Computed values

HSE predicts that χ-WCo₃ (remark: doubtful) has a volume of 12 Å³ per atom. Measurements on WCo3 (P63/mmc) find a volume of 11.69 Å³/atom (diffraction).
r²SCAN gives RuPd₄PtSi₃ (#38) a volume of 14 Å³ per atom.
rigid-ion Morse (force field) predicts that MgSnSi2O7 (C2) has a volume of 12 Å³ per atom.
r²SCAN predicts that Ca₄Zr₃TiO₁₂ (#123) (at 2 GPa) has a volume of 13 Å³ per atom.
GGA-PBEsol gives Cs₂SrSnGeTe₄ (#8) a volume of 38 Å³ per atom.
SevenNet-0 (machine-learned potential) gives FeAlGe (#131) a volume of 15 Å³ per atom.
PET-OMAD-S (machine-learned potential) gives C3Si5 (Pmm2) a volume of 13 Å³ per atom.
SevenNet-0 (machine-learned potential) gives orthorhombic CsPbBr₃ (#62) a volume of 41 Å³ per atom. As measured, CsPbBr3 (Pnma) has a volume of 39.66 Å³/atom (293 K, diffraction).
PET-MAD-S 1.6 (machine-learned potential) gives CdS (#160) a volume of 25 Å³ per atom. In experiments on CdS (F-43m), the volume is 24.81 Å³/atom (diffraction).
HSE predicts that Co5Cu7 (Cmmm) (remark: doubtful) has a volume of 12 Å³ per atom.
r2SCAN+D3(BJ) gives C₆H₂Br₂N₂O (#19) (at 1 GPa) a volume of 13 Å³ per atom. As measured, C6H2Br2N2O (P212121) at ambient pressure has a volume of 13.87 Å³/atom (200 K, diffraction).
HSE gives Sr₂MgH₆ (#164) (+1% uniaxial strain along [11-20]) a volume of 12 Å³ per atom.
GGA-PBEsol gives BaSnS₃ (#221) (at 12 GPa) a volume of 22 Å³ per atom.
GGA-PBEsol gives NpS (#221) a volume of 18 Å³ per atom.
MACE-MPA-0 (machine-learned potential) predicts that Zr₅Al₃ (#140) (-1.5% uniaxial strain along [001]) has a volume of 20 Å³ per atom.
r²SCAN predicts that Nb2W2CN2 (Imm2) has a volume of 12 Å³ per atom.
r²SCAN predicts that SnSi5 (C222) has a volume of 22 Å³ per atom.
MACE-MPA-0 (machine-learned potential) gives Cs₂InH₅ (#123) (-1% uniaxial strain along [110]) a volume of 22 Å³ per atom.
r2SCAN+D3(BJ) predicts that Ga₇AlSe₅S₃ (#156) (at 2 GPa) has a volume of 22 Å³ per atom.
PET-OMAD-S (machine-learned potential) gives Si₅CSn₄ (#160) a volume of 23 Å³ per atom.
GGA-PBEsol predicts that Rb₂SrCaAsP (#6) has a volume of 35 Å³ per atom.
HSE gives BaSnO₃ (#148) (at 20 GPa) a volume of 14 Å³ per atom. In experiments on BaSnO3 (Pm-3m) at ambient pressure, the volume is 13.87 Å³/atom (diffraction).
DFT-LDA predicts that Sn4C2TeSe (P-6m2) (at 3 GPa) has a volume of 19 Å³ per atom.
r2SCAN+D3(BJ) gives C₉H₈BrNS (#2) (at 0.5 GPa) (remark: doubtful: the cells may differ in a second way, such as a distortion that only some of them made, so their differences needn't come from the stated change) a volume of 10 Å³ per atom.